| compound | space group | functional | result | expt. |
|---|---|---|---|---|
| PdCo2Ge2 | P4/mbm, tetragonal | DFT-r2SCAN | Re(ε) at 633 nm 1.0; Im(ε) at 633 nm 16 | - |
| VO2 | C2/c, monoclinic | r2SCAN+U | relative change in magnetic moment per unit volumetric strain, (dM/M)/(dV/V) 0.43; bulk modulus 117 GPa | VO2 (monoclinic M1, P21/c): bulk modulus 194 GPa (single crystal, 300 K, single-crystal XRD equation of state) |
| RbMgVI6 | C2 | r2SCAN+U+rVV10 | CBM effective mass 6.60 mₑ | - |
| SrGeO3 | C2/c, monoclinic | DFT-HSE06 | computed smallest valence-to-conduction band separation at the same k-point 4.95 eV; computed energy gap including spin-orbit interaction 4.86 eV | SrGeO3 (cubic perovskite, Pm-3m): smallest direct gap 3.5 eV, band gap 2.8 eV |
| ScAsSe | I4/mmm, tetragonal | DFT-r2SCAN | L* 74; CIELAB a* -4; colour coordinate b* 3; chroma in the CIE L*a*b* colour space 5 | - |
| ordered Zr0.5Ti0.5Br3 | P-1, triclinic | DFT-HSE06 | computed smallest valence-to-conduction band separation at the same k-point 1.58 eV | - |
| RhZr4 | Cc, monoclinic | DFT-r2SCAN | ⟨V_Bader⟩(Zr) 19.5 Å^3; ⟨V_Bader⟩(Rh) 27.3 Å^3 | - |
| KPuO2 | P63/mmc | DFT-r2SCAN | m*_DOS (electrons) 11 mₑ; effective conduction band density of states (300 K) 9.6e+20 per cm³; energy distance to the next-lowest conduction band with the same spin orientation 0.00 eV; spin splitting between the conduction band edges 0.46 eV; hole effective mass 1.5 mₑ; m*_DOS,h 1.7 mₑ | - |
| Na3PaTi2Te6 | C2/m | DFT-HSE06 | computed smallest valence-to-conduction band separation at the same k-point 0.89 eV | - |
| Y3GeO2 | Immm, orthorhombic | DFT-r2SCAN | intraband plasma frequency 4.05 eV; RMS Fermi velocity 5.44 ×10⁵ m/s; product of electrical resistivity ρ and carrier mean free path λ 18.0 ×10⁻¹⁶ Ω m²; minimum plasma energy ħω_p 3.32 eV; largest principal plasma frequency 4.43 eV; resistivity–mean free path product along the best axis 14.8 ×10⁻¹⁶ Ω m² | - |
| Ru2Bi4O11 | P-1, triclinic | DFT-r2SCAN | elastic constant C44 29.4 GPa; elastic constant C55 30.6 GPa; elastic constant C66 77.0 GPa; elastic constant C14 1.1 GPa; elastic constant C15 -16.0 GPa; elastic constant C16 0.2 GPa | - |
| Zn3CuNi5 | P-62m, hexagonal | DFT-r2SCAN | principal EFG component Vzz at the Cu site -0.62 ×10²¹ V/m²; quadrupole asymmetry parameter for copper 0.00; magnitude of the Cu quadrupole coupling constant 3.29 MHz; highest ν_NQR(Cu) 1.64 MHz; principal EFG component Vzz at the Zn site -1.30 ×10²¹ V/m²; quadrupole asymmetry parameter for zinc 0.65 | - |
| SnIn4Ag15 | P4/mmm, tetragonal | DFT-r2SCAN | electron occupation of the 5s subshell per tin atom 1.7; Sn 5s-band center vs. EF (occupied states) -7.38 eV; electron occupation of the 5p subshell per tin atom 3.1; Sn 5p-band center vs. EF (occupied states) -3.30 eV | - |
| Sc5O6 | C2/m | DFT-r2SCAN | atomic volume 11.6 Å^3/atom | - |
| Mg5AgAu6 | Immm | DFT-r2SCAN | Fermi-level DOS projected onto Ag 4d orbitals (per eV per Ag atom) 0.037; Fermi-level DOS projected onto Au 5d orbitals (per eV per Au atom) 0.046 | - |
| LaPt2Al9 | I41/amd | DFT-r2SCAN | Pt–Al nearest-neighbor distance 2.59 Å; La–Al nearest-neighbor distance 3.36 Å | - |